Calculated properties

[GGA-PBEsol] MnPt3 (space group P4/mmm) (remark: not the ground state): volume per atom = 14.6 Å³/atom [experiment: MnPt3 (Pm-3m): volume 14.83 Å³/atom (diffraction)]
[PBE+D3(BJ)] Sn3S2Se4 (space group P3m1, #156), -0.75% [1-100] uniaxial strain: harmonic average of the effective mass of holes over crystal directions = 0.607 m_e, E_strain = 0.425 meV/atom, uniaxial stress σ (positive in tension) = -0.733 GPa
[GGA-PBE] NaLiSb2F12 (space group R-3m, #166), biaxial ε_∥ = -0.8%, (10-10) plane: m_e* = 0.98 m_e
[optB88-vdW] ScYO3 (space group Cm): theoretical energy gap = 3.86 eV [experiment: ScYO3 (amorphous): band gap 6.0 eV (film)]
[LDA] BaSnO2 (space group P4mm, #99), at the lattice parameters of PbSnO2: theoretical energy gap = 1.00 eV
[SevenNet-0 (machine-learned potential)] RuPdNi2Ge4 (space group Pm, #6): isotropic shear modulus μ (Hill approximation) = 24.67 GPa, Young's modulus E in the Hill approximation = 69.76 GPa, VRH Poisson's ratio = 0.414, polycrystalline longitudinal elastic wave velocity v_l = 4.418 km s⁻¹, v_t (polycrystal) = 1.695 km s⁻¹, elastic Debye temperature θ_D = 232.7 K
[GGA-PBEsol] B2NP (space group R3m, #160) (remark: without LO-TO splitting): highest optical phonon frequency at Γ = 987 cm⁻¹
[GGA-PBEsol] HfWO5 (space group Pm, #6), biaxial ε_∥ = -1.5%, (100) plane: volume per atom = 13.3 Å³/atom
[GGA-PBE] AlAs, -2.4% [001] uniaxial strain: theoretical smallest valence-to-conduction band gap at the same k-point = 1.723 eV [experiment: unstrained AlAs (zincblende, F-43m): smallest direct gap 3.03 eV (300 K, excitonic gap, photoluminescence)]
[rev-vdW-DF2] NbCr4C5 (space group R-3m, #166) (remark: doubtful: it includes the strain energy of another functional's geometry): formation energy per atom = -0.03 eV atom⁻¹
[LDA] zinc-blende GaSb (space group F-43m): Vickers hardness (empirical model) = 5.039 GPa, polycrystalline longitudinal elastic wave velocity v_l = 4.186 km s⁻¹, v_t (polycrystal) = 2.416 km s⁻¹, elastic Debye temperature θ_D = 263.6 K [experiment: Knoop hardness 448 kgf/mm², or 4.39 GPa (single crystal), longitudinal speed of sound 4.26 km/s (298 K), transverse speed of sound 2.52 km/s, Debye temperature 274 K (zincblende, 200 K, calorimetric)]
[r²SCAN] Cu2GaVSe4 (space group I-4), on the lattice of Cu2GaAlSe4: theoretical energy gap = 0.77 eV
[GGA-PBE] Mn3InC (space group Pm-3m, #221), spin polarisation off (remark: doubtful: it includes the strain energy of another functional's geometry): energy relative to the FM-initialized state = 210.9 meV per Mn atom
[MS2] CuBiCl4 (space group R-3m): theoretical smallest valence-to-conduction band gap at the same k-point = 0.970 eV
[GGA-PBEsol] MgLa6Al (space group P4/mmm, #123), +3% [001] uniaxial strain: theoretical energy gap = 0.00 eV
[GGA-PBE] CoPd3GeSi3 (space group Pm), +1% biaxial strain in the (001) plane: DOS within ~0.2 eV of E_F = 0.305 states/eV per atom, E_strain = 1.872 meV/atom, mean in-plane stress (negative in compression) = 2.075 GPa
[GGA-PBEsol] CuAlSn2P4 (space group I-4, #82): crystallographic density D_x = 4.294 g/cm3, mean nearest-neighbour distance = 2.347 angstrom, lattice parameter a = 5.582 angstrom, c-axis length = 11.22 angstrom, average of the 4 shortest interatomic distances from the Al site = 2.383 angstrom
[GGA-PBE] CsCu2I3 (space group Cmcm, #63): harmonic average of the effective mass of holes over crystal directions = 1.381 m_e
[GGA-PBE] Hf2ZrCrN4 (space group Pmm2): net spin moment = 0.31 μB/atom
[MACE-MPA-0+D3(BJ) (machine-learned potential)] CuMn2BiTe4 (space group Cm, #8), biaxial ε_∥ = +4.5%, (010) plane (remark: doubtful: it relaxed to a cell whose proportions differ from the given one's by over 8%): volume per atom = 31.0 Å³/atom
[GGA-PBE] BaNiO3-type BaTiS3, -1% [1-100] uniaxial strain: volume per atom = 23.3 Å³/atom [experiment: unstrained BaTiS3 (P63/mmc): volume 22.92 Å³/atom (diffraction)]
[HSE] Hf3Si3N8 (space group P-6, #174): theoretical energy gap = 3.53 eV
[GGA-PBE] Ti2N2O (space group Cmc2_1, #36), at the lattice parameters of Ge2N2O: average of the 4 shortest interatomic distances from the Ti site = 1.874 angstrom
[HSE06@PBE] Al2S3 (space group R-3c), +3% biaxial strain in the (0001) plane, other dimensions held: theoretical energy gap = 3.29 eV [experiment: unstrained Al2S3 (P61): band gap 4.1 eV]
[LDA] Na2TiMoO6 (space group R3, #146): volume per atom = 10.9 Å³/atom
[GGA-PBE] Y2CoAg (space group P4/mmm, #123): DOS within ~0.2 eV of E_F = 0.725 states/eV per atom, average v_F = 4.342 10⁵ m/s, spin polarization near E_F = 4.88 %, highest spin moment of any atom = 0.794 μ_B
[LAK] Ag2Sn3 (space group P-3m1): DOS within ~0.2 eV of E_F = 0.424 states/eV per atom
[GGA-PBEsol] Rb2SbBr6 (space group Fm-3m, #225), biaxial ε_∥ = -2%, (001) plane: DOS within ~0.2 eV of E_F = 0.308 states/eV per atom, E_strain = 2.033 meV/atom, mean in-plane stress (negative in compression) = -0.478 GPa
[PW91] rocksalt PbSe (space group Fm-3m, #225): harmonic average of the effective mass of holes over crystal directions = 0.125 m_e [experiment: hole mass 0.34 m_e (300 K)]
[GGA-PBEsol] CdNi3O4 (space group Pm-3m, #221): volume per atom = 9.9 Å³/atom
[r²SCAN] CaTiMoO6 (space group P312, #149), +2% [0001] uniaxial strain: volume per atom = 12.8 Å³/atom
[SevenNet-l3i5 (machine-learned potential)] Pb2HfZrO6 (space group P4/mmm, #123): bulk elastic modulus = 159 GPa